Calculations on KCuTe (P$\bar{6}$m2) with PBEsol yield a harmonic average of the effective mass of holes over crystal directions of 0.243 mₑ, a Voigt–Reuss–Hill shear modulus of 19.81 GPa, a Hill-averaged Young's modulus of 49.59 GPa, an elastic constant C$_{11}$ of 93.30 GPa and an elastic constant C$_{12}$ of 37.17 GPa.
Calculations on yttrium orthoniobate (I4$_{1}$/amd) (lattice fixed to that of YVO$_{4}$) with HSE06+BSE yield a binding energy E$_{b}$ of the lowest-energy direct exciton of 0.804 eV, a lowest bright exciton energy of 5.218 eV and an index of refraction n at a wavelength of 589 nm accounting for electron-hole attraction of 2.026.
Calculations on CaYCo$_{2}$Ge$_{2}$ (P$\bar{3}$m1) with PET-OMat-S (machine-learned potential) (remark: doubtful: it relaxed to a cell whose proportions differ from the given one's by over 8%; without LO-TO splitting) yield a top zone-centre optical mode of 272 cm⁻¹.
With SevenNet-l3i5+D3(BJ) (machine-learned potential), we obtain for Hg$_{3}$GeO$_{4}$ (P1) a V/N of 17.7 Å^3/atom.
Calculations on Cr2Co (Fd-3m) with PET-OMat-S (machine-learned potential) yield a min. optical phonon freq. at Γ (imag. as negative) of 127.9 cm⁻¹.
Calculations on famatinite Cu$_{3}$SbS$_{4}$ (-1% uniaxial deformation along [100]) with SevenNet-l3i5 (machine-learned potential) yield a V/N of 19.8 Å^3/atom. In the lab, unstrained Cu3SbS4 (I-42m) shows a volume of 19.55 Å³/atom (diffraction).
Calculations on magnesium selenide (R3m) with PBEsol yield an elastic constant C$_{33}$ of 71.95 GPa, an elastic constant C$_{44}$ of 13.46 GPa, a Poisson's ratio (Hill) of 0.360, a v$_{L}$ (polycrystal) of 4.545 km s⁻¹, a v$_{t}$ (polycrystal) of 2.123 km s⁻¹ and a θ$_{D}$^el of 239.8 K.
Calculations on Mg$_{4}$SO$_{3}$ (Amm2) with r2SCAN+D3(BJ) (remark: doubtful) yield a harmonic average of the effective mass of holes over crystal directions of 0.784 mₑ.
Calculations on ScSb3STe5 (Pm) with rVV10 yield a V/N of 32.0 Å^3/atom.
With r2SCAN+D3(BJ)-ATM, we obtain for Li$_{2}$InRhO$_{4}$ (P2/m) an average electronic part of the relative permittivity of 4.833 and an orientationally averaged refractive index in the long-wavelength limit of 2.198.
Calculations on YNi$_{2}$In$_{4}$ (I4/mmm) with HSE06 yield a min. optical phonon freq. at Γ (imag. as negative) of 26.79 cm⁻¹.
With PBEsol, we obtain for Li$_{3}$Te$_{2}$ (P$\bar{3}$m1) a ρλ product along [001] of 10.10 10⁻¹⁶ Ω m².
With HSEsol, we obtain for delafossite YCuO$_{2}$ (R$\bar{3}$m) (shear strain of +3% between the [11$\bar{2}$0] and [1$\bar{1}$00] directions) a computed band-gap energy of 3.82 eV. As measured, unstrained YCuO2 (phase not stated) has an optical gap of 3.5 eV.
Calculations on Rh$_{2}$CuAl (P4/mmm) with WC yield a near-Fermi-level density of states (DOS, window half-width ≈ 0.2 eV) of 0.996 states/eV per atom and an average band velocity magnitude at E$_{F}$ of 2.837 10⁵ m/s.
With SOGGA, we obtain for InGa$_{4}$AlSb$_{6}$ (P3m1) (-3% uniaxial deformation along [11$\bar{2}$0]) a min. optical phonon freq. at Γ (imag. as negative) of 24.40 cm⁻¹.
Calculations on CoNi3Te4O4 (I4mm) with r²SCAN (remark: doubtful) yield a V/N of 18.1 Å^3/atom.